crystal; symmetry; case; method; remark; result; experimental value
FeCa2O3I; P4/nmm; -; r²SCAN+U+rVV10; -; "highest magnetic moment on any atom 3.76 μB; μ_0M_s 0.00 T; energy gain of the FM state over the most stable alternative spin configuration -205 meV per magnetic atom"; -
NiLaBC (001) surface; P4/nmm; no spin; r2SCAN; -; surface energy per unit area 0.91 J m⁻²; -
C-terminated 3C-SiC(111) surface fully covered with H, N and OH in a 1:1:1 ratio; -; -; VASP (PBE); -; "grafting energy E_graft 0.0587 eV per site; E_vac − E_VBM 5.28 eV; EA 3.93 eV"; -
Nb9Sc (001) surface; P4/mmm; -; PBE; -; surface energy per unit area 1.35 J m⁻²; -
WSe2, doped with 10^20.7 cm⁻³ Ta, grown at 1100 °C with anion share 0.5; -; -; VASP (PBEsol); -; "base-10 logarithm of the hole concentration per cm³ 20.70; thermodynamic supersaturation -0.369 eV"; -
Ag2CdSiS4; I-42m; -; r2SCAN; -; "density 4.51 g/cc; decomposition energy (negative if stable) 14 meV atom⁻¹; cohesive energy (E_coh) 3.47 eV/atom"; -
InO2H; Pmn2_1; -; r²SCAN, of the electrons alone, at long wavelengths; -; "refractive index n 1.962; refractive index anisotropy (Δn) 0.017"; -
Cd2As3Cl (110) surface; C2/c; -; the study of adsorption in HSE06 (starting from r²SCAN+rVV10's structures); -; HSE06 adsorption energy of CO -0.24 eV; -
YThP2; R-3m; -; r2SCAN; -; atomic volume 24.1 Å³ per atom; -
rock salt ZrN; Fm-3m; -; r2SCAN; -; computed VBM–CBM gap 0.00 eV; band gap 0 eV (a metal, no gap)
Pt2Ag2O3; I4_1/amd; -; r2SCAN; -; "density 10.41 g/cc; decomposition energy (negative if stable) 93 meV atom⁻¹; cohesive energy (E_coh) 3.99 eV/atom"; -
PdAc2As2; R3m; -; r2SCAN; -; net spin moment 0.00 μ_B/atom; -
Ga2CaO4; P2_1/m; -; r2SCAN; -; "density 4.92 g/cc; cohesive energy (E_coh) 5.17 eV/atom"; -
FeMnBa2O6; Amm2; gap: HSE06, wavelength: 589, thickness: 500; r²SCAN+U with independent particles and HSE06's gap, where absorption reaches 1 per μm; -; threshold energy hν for an absorption coefficient of 1 per micron 1.68 eV; -
PtNp; Cmcm; -; r2SCAN; -; "density 15.41 g/cc; decomposition energy (negative if stable) -107 meV atom⁻¹; cohesive energy (E_coh) 6.09 eV/atom; density of states at the Fermi energy 0.71 per eV per atom"; -
Al2B3; R-3m; -; r2SCAN; -; "density 3.09 g/cc; cohesive energy (E_coh) 5.17 eV/atom; density of states at the Fermi energy 0.163 per eV per atom"; -
SnZrO4; P2/c; -; HSE06; -; computed VBM–CBM gap 5.25 eV; -
WAlN3; Cc; -; r2SCAN; -; formation energy from the elements -0.75 eV/atom; -
Rh6SiAsP (001) surface; Imm2; -; RPBE; -; "ΔE_N (RPBE) 0.14 eV; ΔE_O (RPBE) 0.64 eV; ΔE_N* − ΔE_O* (RPBE) -0.50 eV"; -
Os2TbSi2; I4/mmm; -; r2SCAN; -; atomic volume 16.7 Å³ per atom; volume 16.62 Å³/atom (diffraction)
Ba3Sc2O5I2; I4/mmm; -; r2SCAN; -; formation energy from the elements -3.12 eV/atom; -
B2 ScPt; Pm-3m; (211) surface; r²SCAN+rVV10; -; surface energy per unit area 1.66 J m⁻²; -
CdPb2O2Cl2 (001) surface; C2/m; -; band alignment in G0W0 (on r²SCAN's bands); -; "IP (G0W0, most stable surface) 6.85 eV; G0W0 electron affinity 2.98 eV"; -
FePrSi; P4/nmm; -; r2SCAN; -; "density 6.21 g/cc; decomposition energy (negative if stable) 67 meV atom⁻¹; density of states at the Fermi energy 0.68 per eV per atom"; -
YLu2ON2; Immm; -; PBE; -; "density 9.75 g/cc; cohesive energy (E_coh) 6.52 eV/atom; density of states at the Fermi energy 0.18 per eV per atom"; -
KCuSc2Te4; P2/m; -; r²SCAN+rVV10; -; "density 5.05 g/cc; decomposition energy (negative if stable) 7 meV atom⁻¹; cohesive energy (E_coh) 4.14 eV/atom"; -
PbTlPd (111) surface; F-43m; -; r²SCAN+rVV10; -; surface energy per unit area 0.71 J m⁻²; -
BeMoO4; P3121; -; r2SCAN; -; atomic volume 14.3 Å³ per atom; -
GaSe with Zn impurities at 10^16.65 cm⁻³, grown at 900 °C under conditions corresponding to 0.8 on a scale from anion-poor (0) to anion-rich (1); -; -; VASP (PBEsol with hybrid band edges); an upper limit; base-10 logarithm of the hole concentration per cm³ 0.0000; -
Sr8Mn8O21; P2/m; neutral O vacancy, O-rich; r²SCAN+U; -; E_f 1.71 eV; -
CuY2O2BrCl2; Pm; no spin; r²SCAN+rVV10; -; "density 4.42 g/cc; cohesive energy (E_coh) 5.49 eV/atom"; -
ScNa2O2F; P-3m1; -; r2SCAN; -; "stabilisation energy of the self-trapped hole relative to the delocalised hole 0.49 eV; self-trapped hole (STH) level above E_v 1.51 eV"; -